Simulation summary

NiPdTeO6 in P42nm; r²SCAN+U; volume: 10.7 Å3/atom
tetragonal Ca2 Mn1 P3 Pt7 in I-4m2; DFT (r2SCAN); occupation n_3d per Mn atom: 5.4; centroid of the occupied Mn 3d PDOS (EF = 0): -3.08 eV; occupation n_5d per Pt atom: 9.0; centroid of the occupied Pt 5d PDOS (EF = 0): -3.81 eV; occupation n_3p per P atom: 3.8; centroid of the occupied P 3p PDOS (EF = 0): -4.99 eV
rhombohedral Ba7 Nb6 O21 in R-3m; DFT (r2SCAN); average partial charge on barium by Bader partitioning: 1.60 e; average partial charge on niobium by Bader partitioning: 2.68 e; average partial charge on oxygen by Bader partitioning: -1.30 e
orthorhombic Ga1 Nb5 in Cmmm; DFT (r2SCAN); hyperbolic bandwidth: 0.00 eV; average interband ε₂ between 800 and 2500 nm: 55
monoclinic Cr1 O8 S2 Tl1 in C2/m; r²SCAN+U; effective hole mass parallel to a: 3.7 m0; b-axis hole effective mass: 5.2 m0
orthorhombic Mo2 N1 in Pmm2; DFT (r2SCAN); volume: 12.0 Å3/atom; vs experiment: Mo2 N1 (I41/amd): volume 11.76 Å³/atom (diffraction)
orthorhombic Br1 F1 in P212121; hybrid DFT (HSE06); computed Eg: 3.42 eV
trigonal Au2 Ba1 P2 Sr1 in P-3m1; DFT (r2SCAN); modulus of rigidity: 39.9 GPa; E: 99.8 GPa; negative ratio of transverse to axial strain: 0.25; calculated density: 7.71 g/cm3; bulk modulus: 65.5 GPa; universal anisotropic index: 0.27
Pu3Br3F5 in P-62m; r²SCAN+U; magnetic polarization J: 0.68 T; spin polarisation at the Fermi level: 100 %
monoclinic Ba1 Rb2 S4 Zn2 in C2/m; r²SCAN + spin-orbit coupling; spin splitting of the valence band: 0.00 meV; valence-band spin-splitting strength αv: 0.00 eV Å; CB spin splitting: 0.00 meV; conduction-band spin-splitting coefficient α: 0.00 eV Å
orthorhombic B4 Fe1 Sm1 in Pbam; DFT (r2SCAN); lightness (L*): 72; a* value: 2; CIELAB b*: 5; C* (CIELAB color): 5
orthorhombic Al2 Ga1 Sr1 Zn1 in Imm2; DFT (r2SCAN); ħω_p: 4.72 eV; Fermi velocity vF (rms): 8.67 ×10⁵ m/s; λ × ρ0: 20.7 ×10⁻¹⁶ Ω m²; lowest free-carrier plasma energy: 3.12 eV; maximum plasma frequency: 5.36 eV; product of resistivity and electron mean free path along the most favourable axis: 16.8 ×10⁻¹⁶ Ω m²
tetragonal Ca4 Co2 N4 Sr1 in P4/ncc; hybrid DFT (HSE06); computed lowest direct bandgap: 1.73 eV
inverse Heusler Fe2RuGe; DFT (r2SCAN); volume-normalised absorption cross-section of a small spherical particle in water over 400–700 nm: 13 μm²/μm³; volume-normalised absorption cross-section of a small spherical particle in water over 700–1350 nm: 4.4 μm²/μm³
monoclinic Na1 O4 Pb1 Pd1 in C2/c; DFT (r2SCAN); first-neighbor distance r(Pd–O): 2.03 angstrom; first-neighbor distance r(Pb–O): 2.16 angstrom; first-neighbor distance r(Na–O): 2.23 angstrom
monoclinic C6 Nb1 Sc3 Ta2 in C2/m; DFT (r2SCAN); imaginary dielectric function ε2 (interband only) at 0.5 eV: 26; imaginary dielectric function ε2 (interband only) at 0.75 eV: 32; imaginary dielectric function ε2 (interband only) at 1 eV: 27; imaginary dielectric function ε2 (interband only) at 1.25 eV: 22; imaginary dielectric function ε2 (interband only) at 1.5 eV: 19; imaginary dielectric function ε2 (interband only) at 2 eV: 15